Simulation summary

When MoSTe [R3m] (-1.6% biaxial strain in the (0001) plane) is calculated with PET-MAD-S 1.6+D3(BJ) (machine-learned potential), the volume is 20.5 Å³ per atom.
We ran PBE on Ba2BiTaO6 [C2/m] and found that its volume is 16.1 Å³ per atom.
We ran PBE on AlBN$_2$ [P3m1] (-1.2% [0001] uniaxial strain) and found that its volume is 8.3 Å³ per atom.
We ran PBEsol on NaLiGe$_2$ [Imm2] and found that its volume is 25.7 Å³ per atom.
We ran PBE on LaCuOS [P4/nmm] and found that its volume is 17.1 Å³ per atom. In the lab, LaCuOS (P4/nmm) shows a volume of 17.00 Å³/atom (diffraction).
When WRe$_3$O$_{12}$ [Pmm2] (-0.8% [100] uniaxial strain) is calculated with rVV10, the volume is 12.6 Å³ per atom.
When SnSSe [Cc] (+0.8% [010] uniaxial strain) is calculated with r2SCAN, the volume is 30.9 Å³ per atom.
We ran r2SCAN on Hf2ZrSiO8 [R3m] and found that its volume is 10.1 Å³ per atom.
When Ca$_2$PBr [P-6m2] is calculated with revTPSS, the volume is 31.8 Å³ per atom.
We ran LDA on La2GaScO6 [R-3] and found that its volume is 12.0 Å³ per atom.
When CuIn$_4$AuSn$_4$ [C2] is calculated with PET-OMat-S (machine-learned potential), the volume is 25.1 Å³ per atom.
We ran PBE on Sn$_2$SiC [Cm] and found that its volume is 20.6 Å³ per atom.